DFT results

Q: What does GGA-PBE give for fergusonite YTaO₄ in C2/c, monoclinic?
A: The average volume per atom is 12.5 Å3/atom.
Measurements on YTaO4 (P2/c) find a volume of 12.25 Å³/atom (diffraction).

Q: What does PET-OMat-S (machine-learned potential) give for γ-SnF2 in P41212 (+3% uniaxial strain along [001])?
A: The average volume per atom is 19.8 Å3/atom.
Experiment gives unstrained SnF2 (P212121) a volume of 18.11 Å³/atom (diffraction).

Task: estimate the GGA-PBE result for InGa2AlP4 in Cm (+2% biaxial strain in the (010) plane).
Answer: average volume per atom 22.8 Å3/atom

Task: estimate the GGA-PBE result for Au₂PdSn₂Sb in P4̄m2, tetragonal.
Answer: average volume per atom 23.9 Å3/atom

Task: estimate the GGA-PBEsol result for VOSe in Cmmm, orthorhombic.
Answer: average volume per atom 13.9 Å3/atom

Q: What does DFT-LDA give for TiSnS₄ in P3̄m1, trigonal?
A: The average volume per atom is 19.6 Å3/atom.

Q: What does DFT-LDA give for MnPBr in Pca21 (spins ferromagnetic) (remark: doubtful)?
A: The average volume per atom is 17.9 Å3/atom.

Task: estimate the r²SCAN+rVV10 result for ReMo3S8 in Imm2.
Answer: average volume per atom 18.0 Å3/atom

Q: What does GGA-PBE give for RbCuScN₂ in P4̄m2, tetragonal (+3% uniaxial deformation along [100])?
A: The average volume per atom is 19.3 Å3/atom.

Q: What does GFN1-xTB (tight binding) give for SnSi₃C₂Ge₂ in Pm, monoclinic (-0.8% biaxial strain parallel to (010))?
A: The average volume per atom is 16.8 Å3/atom.

Q: What does PBE+D3(BJ) give for W₂SSe₃ in P6̄m2, hexagonal (P6̄m2-type order, 20% pairs of dissimilar atoms)?
A: The average volume per atom is 19.2 Å3/atom.

Q: What does GGA-PBEsol give for KH₂PO₃Te in Cm, monoclinic (+2.4% uniaxial deformation along [010])?
A: The average volume per atom is 16.4 Å3/atom.

Task: estimate the SevenNet-0+D3(BJ) (machine-learned potential) result for In₂AlGaP₃As in Pmm2, orthorhombic (under 2 GPa).
Answer: average volume per atom 22.7 Å3/atom

Task: estimate the DFT-LDA result for Pb5S4Se in I4/mmm (at 6 GPa).
Answer: average volume per atom 23.6 Å3/atom

Q: What does optB88-vdW give for NbReS₂Se₂ in P6̄m2, hexagonal (+1.5% biaxial strain parallel to (0001))?
A: The average volume per atom is 21.2 Å3/atom.

Task: estimate the DFT-LDA result for K₃InCl₆ in Fm3̄m, cubic (under 1.5 GPa).
Answer: average volume per atom 27.9 Å3/atom
In the lab, K3InCl6 (P21/c) at ambient pressure shows a volume of 27.65 Å³/atom (295 K, diffraction).

Task: estimate the GGA-PBE result for Zr₂InS₃ in P3̄m1, trigonal.
Answer: average volume per atom 22.1 Å3/atom

Q: What does GGA-PBEsol give for MgCd2Zn3O6 in Cm (+3% uniaxial strain along [001])?
A: The average volume per atom is 13.3 Å3/atom.

Task: estimate the PET-OMat-S (machine-learned potential) result for MgCd₂ZnS₄ in P3m1, trigonal (+1.6% uniaxial deformation along [112̄0]).
Answer: average volume per atom 24.0 Å3/atom

Q: What does GGA-PBEsol give for YCu₂Er in Fm3̄m, cubic?
A: The average volume per atom is 19.9 Å3/atom.

Task: estimate the PBE+D3(BJ) result for Hf2ZrS6 in P-3m1 (-0.75% uniaxial strain along [1-100]).
Answer: average volume per atom 21.6 Å3/atom

Q: What does GFN1-xTB (tight binding) give for In3GaN4 in P3m1 (+1.2% biaxial strain in the (10-10) plane)?
A: The average volume per atom is 16.3 Å3/atom.

Q: What does GGA-PBE give for Rh₃AgB₄ in Pmm2, orthorhombic (+0.5% uniaxial deformation along [001])?
A: The average volume per atom is 10.7 Å3/atom.

Task: estimate the MACE-MPA-0 (machine-learned potential) result for LaIr₃Ge₂ in P6/mmm, hexagonal (+1.5% uniaxial deformation along [11̄00]).
Answer: average volume per atom 18.1 Å3/atom

Task: estimate the r²SCAN result for CsCl-type NiAl.
Answer: average volume per atom 11.7 Å3/atom
In experiments on it, the volume is 11.96 Å³/atom (diffraction).

Q: What does r²SCAN give for Ti₂Te₃ in P3̄1c, trigonal (-0.8% uniaxial deformation along [0001])?
A: The average volume per atom is 25.3 Å3/atom.

Task: estimate the GGA-PBE result for W₃MoO₁₂ in Pmm2, orthorhombic (-1.6% biaxial strain parallel to (001)).
Answer: average volume per atom 14.2 Å3/atom

Q: What does PET-OMat-S (machine-learned potential) give for R8 Ge (-0.75% biaxial strain parallel to (112̄0))?
A: The average volume per atom is 21.4 Å3/atom.
In experiments on unstrained Ge (Fd-3m), the volume is 22.63 Å³/atom (diffraction).

Task: estimate the PET-OMat-S (machine-learned potential) result for RhCu3 in Cmme (at 4 GPa).
Answer: average volume per atom 12.4 Å3/atom

Q: What does GGA-PBE give for K2GeAs2 in Ibam?
A: The average volume per atom is 31.9 Å3/atom.
In the lab, it shows a volume of 30.58 Å³/atom (diffraction).

Q: What does GGA-PBE give for 3R-CuInO₂ (+2.25% biaxial strain parallel to (112̄0))?
A: The average volume per atom is 14.7 Å3/atom.
When unstrained CuInO2 (R-3m) is measured, the volume is 13.60 Å³/atom (diffraction).

Q: What does MACE-MPA-0 (machine-learned potential) give for Dion–Jacobson layered perovskite CsLaNb₂O₇ (+1.5% uniaxial deformation along [001])?
A: The average volume per atom is 16.4 Å3/atom.
When unstrained CsLaNb2O7 (P4/mmm) is measured, the volume is 15.49 Å³/atom (296 K, diffraction).